1. Pb2Sn2SeSTe2 in Pm, monoclinic, (001)-plane biaxial strain: +0.5%: DFT-PBE (remark: doubtful: the gap is so narrow that the bands may be inverted) mean electron mass 0.13 m_e
2. face-centered cubic Pt, P = 3 GPa: EAM (force field) volume 14.9 Å³/atom; vs experiment: Pt (Fm-3m) at ambient pressure: volume 15.09 Å³/atom (diffraction)
3. wurtzite AlN in P63mc, hexagonal, (0001)-plane biaxial strain: -0.75%: DFT-PBE (remark: without LO-TO splitting) top optical phonon 714 cm-1; vs experiment: AlN (F-43m): highest zone-centre phonon 646 cm⁻¹ (film, infrared spectroscopic ellipsometry)
4. CoPbH3 in Cmcm, orthorhombic, (010)-plane biaxial strain: +1.2%: r2SCAN+rVV10 density of states within about 0.2 eV of the Fermi level 0.433 states/eV per atom, energy relative to the unstrained cell 1.308 meV/atom, mean in-plane stress, positive in tension 1.720 GPa
5. Au3Al in Pm-3m, on the lattice of Au3Mg: DFT-PBEsol elastic constant C44 26.65 GPa, Poisson's ratio (Hill average) 0.428, longitudinal speed of sound in a polycrystal 3.318 km/s, transverse speed of sound in a polycrystal 1.179 km/s, elastic Debye temperature 155.4 K
6. KTiHf2O6 in Amm2: DFT (r2SCAN) net moment 0.10 μB/atom
7. ordered AlAs0.5Sb0.5 in R3m, rhombohedral, under uniaxial strain of +1% in the [11-20] direction: SevenNet-0 (machine-learned potential) volume 26.7 Å³/atom
8. Ca2Hg3Ge in R-3m, rhombohedral, under uniaxial strain of +1% in the [11-20] direction: DFT-PBE density of states within about 0.2 eV of the Fermi level 0.478 states/eV per atom, energy relative to the unstrained cell 0.332 meV/atom, uniaxial stress, positive in tension 0.346 GPa
9. SrSc2ZrO6 in P4/mmm: MACE-MPA-0 (machine-learned potential) energy of formation -3.00 eV/atom
10. In2AlSb3 in C2221, orthorhombic: DFT-PBEsol shear modulus (Hill average) 23.36 GPa, Young's modulus (Hill average) 59.98 GPa, Poisson's ratio (Hill average) 0.284, Vickers hardness (empirical estimate) 3.527 GPa, longitudinal speed of sound in a polycrystal 3.830 km/s
11. Ti2MnIr in P4/mmm, tetragonal: RPBE calculated band gap 0.00 eV
12. B20 AuBe: PET-MAD-S 1.6 (machine-learned potential) bulk modulus 148 GPa
13. Pb2SnTiO6 in P4/mmm, tetragonal: MACE-MPA-0 (machine-learned potential) energy of formation -1.96 eV/atom
14. MgCuO2 in P4mm, tetragonal: r2SCAN+rVV10 density of states within about 0.2 eV of the Fermi level 0.175 states/eV per atom, mean Fermi velocity 6.523 10⁵ m/s
15. ThCr2Si2-type LaCo2P2: DFT-PBE density of states at the Fermi level 0.738 states/eV per atom, spin polarisation near the Fermi level 44.56 %, largest spin moment on one atom 0.390 μB; vs experiment: ordered moment 0.4 μB (tetragonal, for Co)
16. LuScCl6 in R3, rhombohedral: DFT (LDA) calculated band gap 3.71 eV
17. ordered Cd0.5Hg0.5S in P-4m2, tetragonal, +2% uniaxial deformation along [110], cell otherwise fixed: MACE-MPA-0 (machine-learned potential) energy relative to the unstrained cell 1.984 meV/atom, uniaxial stress, positive in tension 1.180 GPa
18. InAl2GaAs3Sb in P1, triclinic, ordered P1 structure with 58% unlike-atom pairs: DFT (LDA) (remark: doubtful: it includes the strain energy of another functional's geometry) energy relative to the Cm order with 54% unlike pairs 0.517 meV/atom
19. PdCdSb3 in I4mm, tetragonal: rVV10 density 7.573 g/cm³, mean distance to the nearest neighbour 2.914 Å, lattice constant a 3.838 Å, lattice constant c 17.39 Å, mean distance from the Pd site to its 10 nearest neighbours 3.049 Å
20. Se in Pbam, orthorhombic: PBE+D3(BJ) density of states within about 0.2 eV of the Fermi level 0.475 states/eV per atom, energy relative to the P3121 structure 99.30 meV/atom
21. wurtzite CdO in P63mc, hexagonal: PET-OMat-S (machine-learned potential) lowest optical phonon at the zone centre (negative if imaginary) 65.24 cm⁻¹
22. MgZnW2O8 in P2: PET-OMAD-S (machine-learned potential) bulk modulus 146 GPa
23. Ta2ZrC3 in P-3m1, trigonal: PET-MAD-S 1.6 (machine-learned potential) energy of formation -0.87 eV/atom
24. ordered Ge0.25Si0.75O2 in P321, trigonal, ordered P321 structure with 50% unlike-atom pairs: DFT-PBEsol density 2.415 g/cm³, mean distance to the nearest neighbour 1.626 Å, lattice constant a 5.083 Å, lattice constant c 17.51 Å
25. cadmoselite (CdSe), (11-20)-plane biaxial strain: +0.8%: PBE+D3(BJ) (remark: without LO-TO splitting) top optical phonon 183 cm-1
26. W2MoHfS8 in P3m1, trigonal: rev-vdW-DF2 density of states within about 0.4 eV of the Fermi level 0.103 states/eV per atom
27. NbNi9In2 in P4/mmm, tetragonal, at the lattice parameters of NbNi9Al2: DFT-PBE calculated band gap 0.00 eV
28. ordered Ge0.75Si0.25 in P3m1, trigonal, under uniaxial strain of -1.5% in the [0001] direction: DFT-PBE volume 22.7 Å³/atom
29. ZrPtS2Se2, nanosheet, +4.5% uniaxial strain along the shortest lattice vector: DFT (r2SCAN) transverse strain in the plane -1.115 %
30. Sc2CN in R-3m, rhombohedral: DFT (r2SCAN) energy of formation -1.23 eV/atom
31. rock-salt LiBr in Fm-3m, cubic, shear strain of +3.6% between the [001] and [110] directions: DFT-PBEsol mean electronic relative permittivity 3.544, long-wavelength refractive index (mean over directions) 1.883, lowest optical phonon at the zone centre (negative if imaginary) 226.7 cm⁻¹; vs experiment: unstrained LiBr (Fm-3m): electronic permittivity 3.17; unstrained LiBr (NaCl type, Fm-3m): refractive index 1.784 (at 589 nm, 291 K)
32. Mg2Cd2ZnHgTe6 in C2, monoclinic, (100)-plane biaxial strain: +0.5%: DFT (LDA) calculated band gap 0.86 eV